Simulation summary

crystal; symmetry; case; theory; remark; calculated bandgap [eV]; experimental value
K2Cd2OSe2; C2/m, #12; -; HSE06; -; 2.30; -
CdAl2O4; P-42m; -; B3LYP; -; 4.32; -
Na3Bi2SbTe6; C2/m, #12; -; PBEsol; doubtful: it relaxed to a cell whose proportions differ from the given one's by over 8%; 0.85; -
CoSn; P21/m; -; HSE06; -; 0.00; CoSn (P6/mmm): band gap = 0 eV (metallic, no gap)
ZnTiO3; R3c, #161; in the unit cell of ZnSnO3; r²SCANh; -; 4.24; unstrained ZnTiO3 (R-3): band gap = 3.1 eV
CaAgP; P6_3/mmc, #194; -; WC; doubtful: the gap is so narrow that the bands may be crossed or inverted; 0.05; -
quaternary Heusler MnCoNiSn; F-43m, #216; (001) biaxial strain, ε∥ = +1%, ε⊥ = 0; HISS; -; 0.00; -
TaMo2WN4; Amm2; -; PBEsol; -; 0.00; -
pyrite-type SiN2; -; -; HSE06; -; 6.75; -
MnCoNi3; Cm, #8; -; r²SCAN+rVV10; -; 0.00; -
BaWF6; R-3m, #166; in the unit cell of BaPbF6; PBEsol; doubtful: a missing or small moment may come from starting with too little spin, or none; 0.00; -
SnMoS4; R3m, #160; -; r²SCAN+D3(BJ); -; 0.22; -